Li3Ag2F5 in Immm, #71 by PET-MAD-S 1.6 (machine-learned potential) => lowest q = 0 optical phonon frequency ν_opt (minus sign if imaginary) -103.7 cm-1
Co2FeMg in Fm-3m, #225 by DFT (PBE) => C12 115.1 GPa, C44 97.69 GPa, maximum atom-resolved spin moment 2.620 μ_B, Voigt-Reuss-Hill Poisson ratio ν_VRH 0.297, vL (polycrystal) 5.798 km/s, polycrystalline transverse sound velocity 3.115 km/s
CsKCl2 in R-3m, #166, at 6 GPa by r2SCAN meta-GGA => calculated band gap Eg 5.7 eV
ZrSi5C6 in P3m1, #156 by GFN1-xTB (tight binding) (remark: without LO-TO splitting) => ω_max(Γ) 833 cm-1
GaAlPSb in Pmm2, #25 by HSE06@PBE (remark: doubtful: the step to a band edge, which was taken from another method's bands, may not hold here) => calculated minimum direct band gap 0.983 eV
Al3InN4 in Pm-3m, #221 by PET-OMat-S (machine-learned potential) => cell volume per atom 10 Å³ per atom
ZrTaSiGe in Pmm2, #25 by PET-OMat-S (machine-learned potential) => cell volume per atom 18 Å³ per atom
SnH2 in Fm-3m, #225 by DFT (PBE) => theoretical density 5.136 g/cm³, avg. NN distance rNN 2.332 angstrom, lattice parameter along the a axis 5.385 angstrom, avg. NN distance at the Sn site (8 neighbors) 2.332 angstrom
La2FeAlO6 in P4/mmm, #123 by DFT (PBEsol) => lattice parameter along the a axis 3.777 angstrom, unit cell dimension c 7.614 angstrom, theoretical density 6.981 g/cm³, avg. NN distance rNN 2.041 angstrom
cubic double perovskite Ba2BiTaO6, +0.75% [001] uniaxial strain by PET-MAD-S 1.6+D3(BJ) (machine-learned potential) => cell volume per atom 16 Å³ per atom
KHg2 in Imma, #74, +1.2% [100] uniaxial strain by DFT (PBE) => maximum first-shell bond length around mercury 3.247 angstrom, mean strain normal to the load axis -0.439 %
TaWAl6 in P4/mmm, #123 by r2SCAN meta-GGA => density of states N(E) averaged over approximately EF ± 0.2 eV 0.536 states/eV per atom
Zr6MnTe2 in P-62m, #189, +1.5% equibiaxial strain in (10-10) by DFT (PBE) => unit cell dimension c 3.692 angstrom, theoretical density 7.271 g/cm³, avg. NN distance rNN 2.836 angstrom, shortest Zr–X distance (X in the first shell) 2.629 angstrom, maximum first-shell bond length around zirconium 3.692 angstrom, lattice strain perpendicular to the (10-10) planes -1.323 %
Ga3Al2P3As2 in R3m, #160 by AM05 => calculated minimum direct band gap 1.180 eV
Re6SnGeC2 in P4/mmm, #123 by RPBE => density of states N(E) averaged over approximately EF ± 0.2 eV 0.964 states/eV per atom
pre-perovskite PbTiO3 in I4/m, +1.5% biaxial strain in the (001) plane by PET-OMat-S (machine-learned potential) => energy relative to the unstrained structure 1.327 meV/atom, ⟨σ∥⟩ (tension positive) 0.920 GPa
SbTiNbO6 in P-1, #2, -0.5% equibiaxial strain in (001) by r2SCAN meta-GGA (remark: doubtful) => me* 2.19 m0
TiYO3 in P3m1, #156 by LAK => density of states N(E) averaged over approximately EF ± 0.2 eV 0.318 states/eV per atom, DOS spin polarization near EF 100 %, maximum atom-resolved spin moment 0.945 μ_B; vs expt.: TiYO3 (Pnma): ordered moment = 0.77 μB (powder, for Ti, low temperature, neutron diffraction)
SnWO5 in Pmc21, #26, +2% [001] uniaxial strain by r2SCAN meta-GGA (remark: doubtful: two programs disagree under PBEsol) => orientationally averaged effective hole mass (harmonic average) 5.125 m0
ScAg3C in Pm-3m by LDA (VWN) => density of states N(E) averaged over approximately EF ± 0.2 eV 0.823 states/eV per atom
MgHgZnS3 in P3m1, #156, (0001) in-plane biaxial strain of -2.4%, no out-of-plane cell relaxation by GW (G0W0 from PBE) => calculated band gap Eg 1.7 eV
Ti2SeS in P-6m2, #187 by DFT (PBE) => heat of formation -1.3 eV/atom
ScGa3N4 in Pm-3m by SevenNet-0 (machine-learned potential) => G_VRH 122.6 GPa, E_VRH 310.5 GPa, C11 348.6 GPa, C12 158.2 GPa, C44 145.1 GPa, Voigt-Reuss-Hill Poisson ratio ν_VRH 0.267
TaSiGe2 in P-4m2, #115 by DFT (PBEsol) (remark: without LO-TO splitting) => ω_max(Γ) 325 cm-1
AuBiSeTe in P3m1, #156, at 2 GPa by WC => cell volume per atom 28 Å³ per atom
Ga3PAs2 in P3m1, +1.5% biaxial strain in the (0001) plane, other dimensions held by HSE06@PBE (remark: doubtful: the k-mesh, or the interpolation on it, may be too coarse) => calculated band gap Eg 1.0 eV
HfSiC2 in P-4m2 by DFT-LDA (remark: without LO-TO splitting) => ω_max(Γ) 759 cm-1
PrVO2S in P4/mmm, #123 by PET-OMat-S (machine-learned potential) => C44 23.71 GPa, Voigt-Reuss-Hill Poisson ratio ν_VRH 0.311, vL (polycrystal) 6.004 km/s, polycrystalline transverse sound velocity 3.142 km/s, Debye temperature ΘD from the average sound velocity 421.4 K
B2 NbRu in Pm-3m by DFT (PBEsol) => cell volume per atom 15 Å³ per atom; vs expt.: volume = 16.14 Å³/atom (diffraction)
Ta3MoSe6 in R3, #146 by DFT (PBEsol) => theoretical density 9.346 g/cm³, avg. NN distance rNN 2.549 angstrom, lattice parameter along the a axis 6.020 angstrom, unit cell dimension c 18.90 angstrom, avg. NN distance at the Se site (4 neighbors) 2.569 angstrom
L10 NiFe, -1% equibiaxial strain in (001) by DFT (PBE) => lattice strain perpendicular to the (001) planes 0.976 %
InN, +2.4% equibiaxial strain in (0001) by DFT (PBE) => lattice strain perpendicular to the (0001) planes -1.764 %